Simulation summary

Sb (antimony) (R-3) | r²SCAN | theoretical density 6.331 g/cm3 | mean nearest-neighbour (NN) spacing 2.917 Å | length of lattice vector a 11.02 Å | lattice constant c 7.283 Å | average distance from the Sb site to its 4 nearest neighbors 3.040 Å; vs experiment: Sb (rhombic): density 6.62 g/cm³
C2 Hf1 N4 Nb1 Ta4 (P3m1) | PBE | theoretical density 13.13 g/cm3 | mean nearest-neighbour (NN) spacing 2.234 Å | length of lattice vector a 3.009 Å | lattice constant c 17.34 Å | average distance from the Hf site to its 6 nearest neighbors 2.317 Å
N4 Nb1 Zr3 (P-6m2) | r²SCAN | theoretical density 7.511 g/cm3 | mean nearest-neighbour (NN) spacing 2.254 Å | length of lattice vector a 3.127 Å | lattice constant c 11.03 Å | average distance from the Nb site to its 6 nearest neighbors 2.233 Å
Nb1 O6 Pb2 Zr1 (Fm-3m), +1% strain applied along the [110] axis | PBE | theoretical density 8.135 g/cm3 | mean nearest-neighbour (NN) spacing 2.207 Å | shortest Nb nearest-neighbour distance 2.021 Å | maximum first-shell bond length around niobium 2.027 Å | strain averaged over the two transverse directions -0.416 %
Cr3Os (Pm-3n) | PBE | theoretical density 11.51 g/cm3 | mean nearest-neighbour (NN) spacing 2.389 Å | length of lattice vector a 4.640 Å | average distance from the Cr site to its 14 nearest neighbors 2.696 Å; vs experiment: a = 4.684 Å (diffraction)
O8 Si1 Ti3 (Pm) | r²SCAN | theoretical density 2.736 g/cm3 | mean nearest-neighbour (NN) spacing 1.769 Å | length of lattice vector a 5.693 Å | lattice constant b 3.664 Å | lattice constant c 8.725 Å | conventional unit-cell parameter β 91.85 deg
Hf1 O4 W1 (I-4m2) | PBEsol | theoretical density 9.521 g/cm3 | mean nearest-neighbour (NN) spacing 2.014 Å | length of lattice vector a 4.012 Å | lattice constant c 9.241 Å | average distance from the W site to its 6 nearest neighbors 2.027 Å
ordered Ga0.5Al0.5As (P3m1) | PBEsol | theoretical density 4.499 g/cm3 | mean nearest-neighbour (NN) spacing 2.451 Å | length of lattice vector a 3.996 Å | lattice constant c 19.74 Å | average distance from the As site to its 4 nearest neighbors 2.454 Å
rock-salt zinc(II) sulfide (Fm-3m) | PBEsol | theoretical density 5.113 g/cm3 | mean nearest-neighbour (NN) spacing 2.510 Å | length of lattice vector a 5.021 Å | average distance from the Zn site to its 6 nearest neighbors 2.510 Å; vs experiment: ZnS (wurtzite, P63mc): density 4.1 g/cm³ (synthetic)
Al2B2As3P (P-6m2) | PBE+D3(BJ) | theoretical density 4.042 g/cm3 | mean nearest-neighbour (NN) spacing 2.199 Å | length of lattice vector a 3.381 Å | lattice constant c 13.75 Å | average distance from the As site to its 3 nearest neighbors 2.281 Å
B1 Ca2 O6 V1 (R3) | PBEsol | theoretical density 3.475 g/cm3 | mean nearest-neighbour (NN) spacing 1.690 Å | length of lattice vector a 5.111 Å | lattice constant c 15.08 Å | average distance from the Ca site to its 6 nearest neighbors 2.336 Å
C1 N1 Ti2 (Pmmm) | PBE | theoretical density 5.117 g/cm3 | mean nearest-neighbour (NN) spacing 2.124 Å | length of lattice vector a 3.034 Å | lattice constant b 6.076 Å | lattice constant c 8.574 Å | average distance from the Ti site to its 6 nearest neighbors 2.146 Å
rock-salt ZrN (Fm-3m) | PBE | theoretical density 7.199 g/cm3 | mean nearest-neighbour (NN) spacing 2.298 Å | length of lattice vector a 4.596 Å | average distance from the Zr site to its 6 nearest neighbors 2.298 Å; vs experiment: density 7.1 g/cm³, a = 4.577 Å (fcc)
Pb1 Si1 Sn2 (P-4m2) | PBEsol | theoretical density 6.162 g/cm3 | mean nearest-neighbour (NN) spacing 2.697 Å | length of lattice vector a 4.453 Å | lattice constant c 6.425 Å | average distance from the Pb site to its 4 nearest neighbors 2.852 Å
Li1 O6 P1 Te1 (Imma) | r²SCAN | theoretical density 4.195 g/cm3 | mean nearest-neighbour (NN) spacing 1.793 Å | length of lattice vector a 6.367 Å | lattice constant b 6.963 Å | lattice constant c 9.339 Å | average distance from the P site to its 6 nearest neighbors 1.692 Å
Zr6PdZn (Pm-3) | PBEsol | theoretical density 7.543 g/cm3 | mean nearest-neighbour (NN) spacing 2.779 Å | length of lattice vector a 5.410 Å | average distance from the Pd site to its 12 nearest neighbors 3.022 Å